Simulation summary

formula, symmetry, method, result, experiment
copper cobalt telluride (CuCoTe4), "C2/m, no. 12", r²SCAN, B0 50 GPa, -
C16H14Cl2N2O2, P-1, r²SCAN+rVV10, V/N 9.6 Å³/atom, "volume = 10.34 Å³/atom (273 K, diffraction)"